First-principles data

Calculations on TiHfAsSb in P63mc with PET-MAD-S 1.6 (machine-learned potential) yield a Hill shear modulus of 53.46 GPa, a Young's modulus (Voigt–Reuss–Hill average) of 135.4 GPa, a C11 of 139.9 GPa, a C12 of 54.19 GPa, a C13 of 86.29 GPa and a C33 of 148.0 GPa.
With r2SCAN+rVV10, we obtain for BiRuPb2O6 in Fm-3m a max. atomic spin moment ms of 2.084 μB.
With PBEsol, we obtain for AlAuMg2Te4 in I-42m a K0 of 45 GPa.
Calculations on Au2SnGeP4 in I-42m with LDA yield a mean density of states in a window of roughly ±0.2 eV centred on EF of 0.372 states/eV per atom.
Calculations on a free-standing 2D crystal of Cs2O with CHGNet 0.3.0+D3(BJ) (machine-learned potential) yield a lowest optical phonon frequency at Γ (imaginary shown as negative) of 51.52 cm^-1.
With r²SCAN, we obtain for VRb2I5Br in I4mm (remark: doubtful: the gap is so narrow that the bands may be inverted) an electron effective mass m* of 4.09 m_0.
Calculations on Sc2PSe in Pmmn (biaxially strained by +1.5% in the (001) plane, cell otherwise fixed) with r2SCAN+SOC yield a mean density of states in a window of roughly ±0.2 eV centred on EF of 0.355 states/eV per atom.
Calculations on LaTlSeTe in P-6m2 with PET-OMat-S (machine-learned potential) yield a lowest optical phonon frequency at Γ (imaginary shown as negative) of 26.81 cm^-1.
With EAM (force field), we obtain for L12 AgCu3 in Pm-3m a K0 of 107 GPa.
With rev-vdW-DF2, we obtain for HgCN2 in P21/c a calculated band gap Eg of 1.86 eV.
Calculations on alpha-CF4 in C2/c with r²SCAN yield an electron effective mass m* of 0.68 m_0.
With HSE06, we obtain for Fe2P-type Pt2Ge in P-62m a mean density of states in a window of roughly ±0.2 eV centred on EF of 0.185 states/eV per atom, a Hill shear modulus of 45.15 GPa, a Young's modulus (Voigt–Reuss–Hill average) of 126.4 GPa, a C11 of 259.2 GPa, a C12 of 204.7 GPa and a C13 of 185.0 GPa.
Measurements on unstrained As2Te3 (C2/m) find a volume of 28.45 Å³/atom (diffraction). Calculations on alpha-As2Te3 (-2.4% isotropic strain within the (100) plane) with rev-vdW-DF2 yield a volume per atom of 27.9 Å³/atom.
When unstrained TiFeO3 (R-3) is measured, the ordered moment is 4 μB (for Fe, approximate, neutron diffraction). With r²SCAN, we obtain for TiFeO3 in Pnma (in the CdTiO3 lattice) a max. atomic spin moment ms of 3.679 μB.
Calculations on AlPt2Ca in P4/mmm with PBEsol (remark: doubtful) yield a Fermi-surface average of vF of 4.648 10⁵ m/s.
Calculations on Hf2MoCo6Al3 in P4/mmm (+2.4% biaxial strain in the (001) plane) with MACE-MPA-0 (machine-learned potential) (remark: doubtful: it relaxed to a cell whose proportions differ from the given one's by over 8%) yield a volume per atom of 13.4 Å³/atom.
With HSE06, we obtain for InHf2Te4 in P2/m a volume per atom of 33.9 Å³/atom.
When TiGe2 (Fddd) is measured, the volume is 15.97 Å³/atom (diffraction). With r²SCAN, we obtain for C54 TiGe2 in Fddd a volume per atom of 15.8 Å³/atom.
With MS0, we obtain for Al3In3P4As2 in P3m1 (biaxially strained by +3% in the (0001) plane, cell otherwise fixed) a hole effective mass (harmonic mean over directions) of 0.257 m_0, an E_strain of 22.48 meV atom⁻¹ and an average in-plane normal stress (+ tensile, − compressive) of 4.808 GPa.
Calculations on Ti2Pd7 in C2/m (on the lattice of Ti2Ni7) with PBEsol yield an average nearest-neighbour interatomic distance of 2.331 Å and a mean first-shell distance at the Pd site of 2.496 Å.
With r²SCAN, we obtain for Al5Ni3Pt2 in P2/m (+2.4% uniaxial deformation along [001], cell otherwise fixed) an average nearest-neighbour interatomic distance of 2.534 Å, a shortest bond length from Pt to its first coordination sphere of 2.586 Å and a largest Pt–ligand distance in the first coordination shell of 3.059 Å.
Calculations on Ni4IrW in F-43m (-1.5% isotropic strain within the (001) plane) with MACE-MPA-0 (machine-learned potential) yield a volume per atom of 11.8 Å³/atom.
Calculations on AtIBr2 in Cmc21 with PET-MAD-S 1.6+D3(BJ) (machine-learned potential) (remark: doubtful: it relaxed to a cell whose proportions differ from the given one's by over 8%) yield a lowest optical phonon frequency at Γ (imaginary shown as negative) of 10.77 cm^-1.
With HSE06, we obtain for CrZr2Hf2N5 in Immm (AFM, alternating (110) planes) a magnetic moment per atom of 0.00 μB per atom.
Calculations on InSnCrCl6 in P3 (+3% shear strain between [1-100] and [11-20]) with rVV10 (remark: doubtful) yield an electron effective mass m* of 1.74 m_0.
Calculations on InRh2Pu2 in P4/mbm with r²SCAN yield a magnetic moment per atom of 1.96 μB per atom.
With HSE06+D3(BJ), we obtain for MoNbSe4 in Amm2 a mean density of states in a window of roughly ±0.4 eV centred on EF of 0.335 states/eV per atom.
Calculations on PtZnF6 in R-3 with LDA yield a calculated band gap Eg of 2.07 eV.
Calculations on Al2Cu4Ni in R-3m with PBEsol yield a volume per atom of 12.1 Å³/atom.
With PBEsol, we obtain for Ga2Zn3CdAg2S8 in P1 (at 8 gigapascals) a volume per atom of 19.1 Å³/atom.
Calculations on Al2Mn in P4/mmm (in the MnGa2 lattice) with LDA yield a mean density of states in a window of roughly ±0.2 eV centred on EF of 0.895 states/eV per atom, a Fermi-surface average of vF of 2.705 10⁵ m/s, a spin polarization P close to the Fermi level of 26.75 % and a max. atomic spin moment ms of 0.806 μB.
Calculations on RuIrMnTi in P42/mmc with HSE06 yield a mean density of states in a window of roughly ±0.4 eV centred on EF of 0.362 states/eV per atom, a spin polarization P close to the Fermi level of 74.49 % and a max. atomic spin moment ms of 4.072 μB.